Simulation summary

Compound; Space group; System; Theory; Remark; Result; lab value
monoclinic Rb2KTlI4; P2/m, #10; -; DFT-LDA; -; bulk modulus 17 GPa; -
beta-GaN; -; -3% biaxial strain in the (110) plane; r2SCAN meta-GGA; -; "density 6.340 g/cm³; mean distance to the nearest neighbour 1.915 Å; shortest distance from Ga to its first shell of neighbours 1.915 Å; longest distance from Ga to its first shell of neighbours 1.936 Å; strain normal to the (110) plane 1.889 %"; unstrained GaN (zincblende, F-43m): density 6.095 g/cm³
BeCd2ZnTe4; R3m; +3% biaxial strain in the (0001) plane, other dimensions held; HSE06 hybrid DFT; -; lowest optical phonon at the zone centre (negative if imaginary) 29.48 cm⁻¹; -
α-Ti; P63/mmc, #194; -; MS1; -; "density of states within about 0.2 eV of the Fermi level 0.931 states/eV per atom; mean Fermi velocity 3.149 10⁵ m/s; Drude plasma energy (mean over directions) 3.916 eV; Drude plasma energy (in the basal plane) 3.790 eV; Drude plasma energy (along c) 4.157 eV; resistivity times mean free path, ρλ (mean over directions) 11.90 10⁻¹⁶ Ω m²"; plasma energy 2.52 eV (Drude fit by eye to infrared optical constants)
Na2PbCdCl6; R3; -; DFT (PBEsol); -; static permittivity 10.3; -
Hf2WAl3; R-3m; +3% uniaxial strain along [0001]; r2SCAN meta-GGA; -; lowest optical phonon at the zone centre (negative if imaginary) 106.1 cm⁻¹; -
MgNi2Al; Fm-3m; -; PET-OMAD-S (machine-learned potential); without LO-TO splitting; top optical phonon 345 cm⁻¹; -
orthorhombic Ta5Bi; Cmmm, #65; -; r2SCAN+D3(BJ)-ATM; -; computed band gap 0.00 eV; -
orthorhombic GaAlPSb; Pmc21, #26; -; DFT (PBEsol); doubtful: the gap is so narrow that the bands may be inverted; hole mass (harmonic mean over directions) 0.186 m_e; -
ScLa2; I4/mmm; -; DFT (PBEsol); -; "density of states within about 0.2 eV of the Fermi level 1.760 states/eV per atom; Drude plasma energy (mean over directions) 3.876 eV; Drude plasma energy (in the basal plane) 4.114 eV; Drude plasma energy (along c) 3.348 eV; resistivity times mean free path, ρλ (mean over directions) 11.08 10⁻¹⁶ Ω m²; resistivity times mean free path, ρλ (in the basal plane) 10.04 10⁻¹⁶ Ω m²"; -
chalcopyrite AgAlS2; -; at 1 GPa; DFT (PBEsol); -; "lowest optical phonon at the zone centre (negative if imaginary) 31.62 cm⁻¹; mean electronic relative permittivity 6.166; long-wavelength refractive index (mean over directions) 2.483; birefringence (extraordinary less ordinary index) -0.072"; AgAlS2 (chalcopyrite, I-42d) at ambient pressure: refractive index 2.3
cubic TaCr2Mn; F-43m, #216; +2.4% biaxial strain in the (111) plane; N12; without LO-TO splitting; top optical phonon 300 cm⁻¹; -
D019 Fe3Ga; P63/mmc; +1.6% biaxial strain in the (10-10) plane; MS-B86bl; -; net moment 1.79 μB per atom; -
tetragonal Cu2InGaTe4; I-4, #82; +0.75% biaxial strain in the (110) plane; MACE-MPA-0 (machine-learned potential); -; volume 30.1 Å³ per atom; -
rhombohedral In2Ga2N3Sb; R3m, #160; -; HSE06 hybrid DFT; -; volume 17.2 Å³ per atom; -
rhombohedral ScAuSe2; R-3m, #166; -; r2SCAN meta-GGA; -; volume 26.2 Å³ per atom; -